Simulation summary

PET-OMat-S (machine-learned potential) run on cubic potassium metatantalate, +0.5% uniaxial deformation along [110] finished: volume = 13 Å³/atom; vs experimental value: unstrained KTaO3 (Pm-3m): volume 12.69 Å³/atom (298 K, diffraction)
HSE06 run on CsNa₂S₂SbSe₂ [Fmm2] (remark: doubtful: it includes the strain energy of another functional's geometry) finished: alloy formation enthalpy from the I-42m parent compounds CsNa₂SbSe₄ and CsNa₂SbS₄ = 2.525 meV per atom
r2SCAN run on Hf₂ScN (hafnium scandium nitride) [P6₃/mmc], +2.4% uniaxial deformation along [11-20] finished: lowest ω_opt(Γ) (< 0 if imaginary) = 39.51 cm^-1
r2SCAN run on BaCaO₆SrTe [Cm] (remark: doubtful) finished: hole conductivity effective mass (directional harmonic mean) = 2.553 m0
PBEsol run on Ba₂ScBiO₆ (barium scandium bismuth oxide) [R-3], under biaxial strain of -1% in the (0001) plane finished: lowest ω_opt(Γ) (< 0 if imaginary) = -41.92 cm^-1
PBEsol+D3(BJ) run on Al₂As₅In₄P [P3m1] finished: volume = 25 Å³/atom
HSE06 run on C₄Hf₂SiTi [P3m1], under an applied pressure of 4 GPa finished: cell length a = 3.380 Å, unit cell dimension c = 10.89 Å, density = 7.409 g/cm3, mean nearest-neighbor separation = 2.005 Å, shortest C nearest-neighbour distance = 1.892 Å, longest C–X distance (X = first-shell neighbor) = 2.199 Å
N12 run on PtCd3 [C2/m] finished: density of states within about 0.2 eV of the Fermi energy = 0.346 states/eV per atom, mean Fermi speed = 9.085 10⁵ m/s